Simulation summary

formula  symmetry  functional  remark  result  experimental value
Ba2GdSbO6 double perovskite  -  r2SCAN  the magnetic order is undecided  largest atomic moment 6.83 μB; magnetisation 0.53 T; lead of parallel spins over the best other order 0.0 meV per magnetic atom  -
NaSrCl4  I4_1/amd, no. 141  r2SCAN  -  largest atomic moment 0.24 μB; magnetisation 0.00 T; size of the spin polarisation at Fermi level 0.00 %; lead of parallel spins over the best other order -3 meV per magnetic atom  -
Li2Y6N7  R-3m, no. 166  r2SCAN  the magnetic order is undecided  largest atomic moment 0.18 μB; magnetisation 0.04 T; size of the spin polarisation at Fermi level 65 %; lead of parallel spins over the best other order 1 meV per magnetic atom  -
KMnSe2  R-3m  r2SCAN  -  largest atomic moment 3.88 μB; magnetisation 0.00 T; size of the spin polarisation at Fermi level 0.00 %; lead of parallel spins over the best other order -13.8 meV per magnetic atom  -
Mg7NiO8  P4/mmm, no. 123  r2SCAN+U  -  largest atomic moment 1.66 μB; magnetisation 0.00 T; lead of parallel spins over the best other order -94 meV per magnetic atom  -
MnTiO3  R3c  r2SCAN+U  -  largest atomic moment 4.16 μB; magnetisation 0.00 T; lead of parallel spins over the best other order -22 meV per magnetic atom  ordered moment 3.9 μB (for Mn, at 2 K, by neutron diffraction)
Mg3Zn3Mn2Mo7ON14  P3m1  r2SCAN  -  largest atomic moment 3.91 μB; size of the spin polarisation at Fermi level 0.00 %; lead of parallel spins over the best other order -169 meV per magnetic atom  -
MnNiAs  P4/nmm  r2SCAN  -  largest atomic moment 3.79 μB; magnetisation 0.00 T; size of the spin polarisation at Fermi level 0.00 %; lead of parallel spins over the best other order -51 meV per magnetic atom  -
zircon GdVO4  -  HSE06  the magnetic order is undecided  largest atomic moment 6.89 μB; magnetisation 0.00 T; lead of parallel spins over the best other order -1 meV per magnetic atom  -
Co4Mn19S14  Amm2, no. 38  r2SCAN  -  largest atomic moment 4.22 μB; magnetisation 0.36 T; size of the spin polarisation at Fermi level 82 %; lead of parallel spins over the best other order -127 meV per magnetic atom  -
YRuWO6  Pna2_1, no. 33  r2SCAN  -  largest atomic moment 0.61 μB; magnetisation 0.11 T; lead of parallel spins over the best other order 4 meV per magnetic atom  -
Sm7Mn9O28  Pm  r2SCAN+U  4f moments left out  largest atomic moment 3.31 μB; magnetisation 0.65 T; lead of parallel spins over the best other order 3 meV per magnetic atom  -